First-principles data

L12 LuAl₃ by PBEsol, Reuss's bound at 300 K => Reuss-averaged bulk modulus at 300 K (PBEsol) 82 GPa
ZnTe (space group F-43m) by r2SCAN+rVV10 (remark: without LO-TO splitting) => maximum zone-center phonon frequency (no LO-TO splitting) 181 cm^-1; vs experiment: highest zone-centre phonon = 177 cm⁻¹ (zinc blende, single crystal, 300 K, off-resonance Raman)
rhombohedral Th₂CN (space group R3̄m) by PBEsol => logarithmic average phonon frequency ω_log 26.4 meV, defect-free London length λL 52 nm, clean-limit coherence length 265 nm, superconducting gap anisotropy on the Fermi surface 37 %, λ × mean-squared phonon energy 516 meV²
Ce3SnN (space group Pm-3m) by r2SCAN => mean atomic volume 24.5 Å³/atom
BaZnAl3 (space group I4mm) by r2SCAN => bulk modulus B 55 GPa
β-W-type Nb₃In by r2SCAN => E_form -0.05 eV per atom
rhombohedral CsTlO₂ (space group R3̄m) by r2SCAN => electron effective mass in the lightest direction 0.33 m₀, m*e along the heaviest axis 0.36 m₀, conduction-band density of states effective mass 0.33 m₀, energy separation to the next conduction band at the CBM 3.49 eV, minimum energy separation to the next conduction band for states near the CBM 3.41 eV, mh* along the lightest direction 2.00 m₀
TlLuTe2 (space group R-3m) by r2SCAN+rVV10 => E_form -1.16 eV per atom
SrPtAl3 (space group I4mm) by r2SCAN => mean atomic volume 20.8 Å³/atom
Heusler ScPd₂Al (space group Fm3̄m) by PBEsol, quasi-harmonic to first order => average linear thermal expansion coefficient at 300 K (PBEsol) 13.7 ppm/°C, average αL (PBEsol, 300–1000 K) 14.3 ppm/°C, thermodynamic Gruneisen parameter γth from PBEsol at T = 300 K 2.32
BaPtAl3 (space group I4mm) by r2SCAN => bulk modulus B 74 GPa
hexagonal sodium zinc antimonide (space group P6₃mc) by r2SCAN => maximum directional lattice thermal conductivity at 300 K from the Boltzmann transport equation with r2SCAN 2.10 W/m-K, phonon mean-free-path at a normalised accumulated thermal conductivity of 0.5 at 300 K (Peierls–Boltzmann equation, r²SCAN) 10.3 nm, isotropic average of the lattice thermal conductivity tensor at 300 K without isotopic disorder (phonon Boltzmann equation, r2SCAN meta-GGA) 2.10 W/m-K
trigonal barium zinc niobate (space group P3̄m1) by r2SCAN => total magnetic moment per atom 0.00 μB/atom
CsScO2 (space group Fd-3m) by HSE06 => computed minimum direct band gap 4.39 eV
tetragonal Tl₂CdSnSe₄ (space group I4̄2m) by r2SCAN+rVV10 => theoretical density 7.12 g/cm3, signed distance to the hull of all other phases (positive above) -20 meV per atom, cohesive energy 3.10 eV per atom; vs experiment: density = 7.144 g/cm³ (α, tetragonal, from X-ray lattice parameters)
trigonal sodium hexafluorotitanate (space group P321) by r2SCAN+rVV10 => modulus of elasticity in shear 14 GPa, Young's modulus 38 GPa
rhombohedral Ca₂BiCl (space group R3̄m), gap: own, wavelength: 2000, thickness: 500 by r2SCAN+rVV10 => computed absorption onset offset E_onset − Eg 0.21 eV, computed Kane parameter Ep for the transition across the lowest direct bandgap 1.28 eV, variation of the optical absorption onset with polarisation 0.77 eV, abs. coeff. (2000 nm) 0.00 per μm, theoretical maximum solar cell efficiency for a film 500 nm thick 21.2 %, real part of the complex refractive index at 2000 nm 2.77
cubic Hg₃CdTe₄ (space group P4̄3m) by r2SCAN+rVV10 => theoretical density 7.32 g/cm3, signed distance to the hull of all other phases (positive above) 3 meV per atom, cohesive energy 1.94 eV per atom
cubic potassium hexafluorogallate (space group Fm3̄m) by r2SCAN => electronic part of the relative permittivity (εel) 1.95, frequency of the lowest Γ-point optical mode -91 cm^-1, highest Γ-point phonon frequency including LO–TO splitting 565 cm^-1
hexagonal sodium carbonate by HSE06, of the electrons alone, at long wavelengths => linear birefringence 0.127, n 1.461; vs experiment: Na2CO3 (phase not stated): refractive index = 1.535 (single listed value)
tetragonal Nb₄NiSi (space group P4/mcc) by r2SCAN => total magnetic moment per atom 0.00 μB/atom
cubic CaPtSi (space group P2₁3) by r2SCAN => bulk modulus B 92 GPa
monoclinic scandium oxyfluoride by r2SCAN => total magnetic moment per atom 0.00 μB/atom
rhombohedral Ba₂SbI (space group R3̄m) by r2SCAN+rVV10 => static εr 11.7